Calculated properties

Crystal; Space group; Case; Method; Remark; Result; experiment
CaCdPb; P-62m, hexagonal; -; PBEsol; -; "lattice parameter a 7.688 Å; lattice parameter c 4.741 Å"; -
SnSi4Ge5; Cm, monoclinic; neutral Ge vacancy (V_Ge) (next to 4 Si), supercell of 30 atoms; PBEsol; -; "mean radial shift ⟨Δr⟩ of the defect's first neighbours (negative if inward) -0.621 Å; largest host-atom relaxation distance 2.250 Å"; -
In4PAs2Sb; Cmmm, orthorhombic; -; PET-OMat-S (machine-learned potential); -; bulk modulus B0 56 GPa; -
K3Li3PAs; R3m; Sn substituting for As, 1 in 4; PBE; -; "total magnetic moment per cell 1 μB; largest on-site spin moment 0.167 μB"; -
FeCo; -; thin film exposing the (110) face, approximately 10 Å thick, with Mn on the outermost Co sites; WC; -; calculated bandgap 0.00 eV; -
L1₂-ordered AgPt3; -; -; PBE; -; density of electronic states g(E) within roughly 0.4 eV on either side of the Fermi level 0.901 states/eV per atom; -
L10 NiFe(110); -; film 10.5 angstroms in thickness; PBE; doubtful: it includes the strain energy of another functional's geometry; γ_surf 2.37 J m-2; -
Cd4SeTe3; Cm, monoclinic; -; PBE; -; "lattice parameter a 17.08 Å; unit-cell edge length b 4.614 Å; lattice parameter c 7.975 Å; mass per unit volume 5.447 g/cm^3; nearest-neighbor distance averaged over all atoms 2.783 Å; conventional unit cell angle β 117.8 degrees"; -
NaLuO2; I41/amd; (001) surface, 7.5 Å film; PBE; -; γ_surf 0.82 J m-2; -
Mo2N (dimolybdenum nitride); R-3m, rhombohedral; -; PBE; -; formation energy per atom -0.26 eV/atom; Mo2N (phase not stated): formation enthalpy -19.5 kcal/mol, or -0.282 eV/atom (298.15 K, combustion calorimetry)
defect chalcopyrite CdAl2S4; I-4; Au substituting for Cd, 1 in 5; AM05; -; "total magnetic moment per cell 0.999 μB; largest on-site spin moment 0.265 μB"; -
PbSnS2; Amm2, orthorhombic; neutral Pb-on-S antisite defect (Pb_S) (5-fold site), 24-site supercell, all Δμ = 0 relative to the elemental phases; PBEsol; -; defect formation energy 2.61 eV; -
TaMo3S8; P-6m2, hexagonal; As incorporated on the S sublattice (As_S) (site 1 of 4), 1 in every 24 substituted; rev-vdW-DF2; -; density of electronic states g(E) within roughly 0.4 eV on either side of the Fermi level 0.202 states/eV per atom; -
Sc3AlN4(010); P2_1/m, monoclinic; film 4.6 angstroms in thickness; PBEsol; -; ionization energy 3.59 eV; -
wurtzite carborundum(11-20); -; film thickness: 10.8 Å, termination: H; PBEsol; -; calculated lowest direct bandgap 2.626 eV; bulk SiC (cubic, F-43m): smallest direct gap 6.0 eV (300 K)
CdInAlO4; R3m; (11-20) surface, 5.0 Å film; PBE+D3; -; ionization energy 5.69 eV; -
Janus SnSSe; -; 2D form, 2-layer; r2SCAN+rVV10; -; direction-averaged hole mass mh (harmonic mean) 0.411 m0; -
Al2NP; R-3m; neutral O interstitial, 28-atom cell, from the pure elements; PBE; doubtful: it includes the strain energy of another functional's geometry; defect formation energy -2.21 eV; -
MgCdZnTe3(11-20); P3m1, trigonal; film 9.1 angstroms in thickness; PBE; -; ionization energy 5.44 eV; -
NbSi3C4; P3m1; -; LAK; -; density of electronic states g(E) within roughly 0.4 eV on either side of the Fermi level 0.230 states/eV per atom; -
YAl3N4; P3m1; (11-20) surface, 6.5 Å film; HSE06; -; EA 2.07 eV; -
Sc2O3 (scandium sesquioxide); P-3m1, trigonal; -; PBEsol; -; average volume per atom 10.8 Å^3/atom; Sc2O3 (Ia-3): volume 11.89 Å³/atom (296 K, diffraction)
HfN (hafnium(III) nitride); P6_3/mmc, hexagonal; neutral O at an interstitial site (O_i), supercell of 36 atoms; PBE; -; density of electronic states g(E) within roughly 0.4 eV on either side of the Fermi level 0.227 states/eV per atom; -
wurtzite indium monophosphide(10-10); -; film 7.3 angstroms in thickness; HSE03; -; ionization energy 5.48 eV; InP (F-43m): ionisation energy 5.85 eV